Task: estimate the PBE result for the neutral point defect Zr_Li (next to 2 Cu, 2 Li, 6 Nb and 1 Zr) in LiZrNbCu (Pmm2, no. 25) (32-site supercell).
Answer: average nearest-neighbor outward relaxation at the defect site 0.099 angstrom and largest displacement of a host atom 0.268 angstrom

Q: What does rev-vdW-DF2 give for the (010) facet of monoclinic niobium ditelluride (C2/m, no. 12) (film 5.4 angstroms in thickness)?
A: The WF is 5.26 eV.

Measurements on In0.5Ga0.5N (alloy, wurtzite, P63mc) find a band gap of 1.75 eV (film, 295 K, optical absorption).
Q: What does r2SCAN give for the (010) facet of InGaN2 (R-3m, no. 166) (film 6.4 angstroms in thickness)?
A: The calculated E_gap is 0.00 eV.

Q: What does PBE give for the (100) facet of In2GaSb3 (I-4m2, no. 119) (film 9.2 angstroms in thickness)?
A: The surface energy σ is 0.38 J/m^2.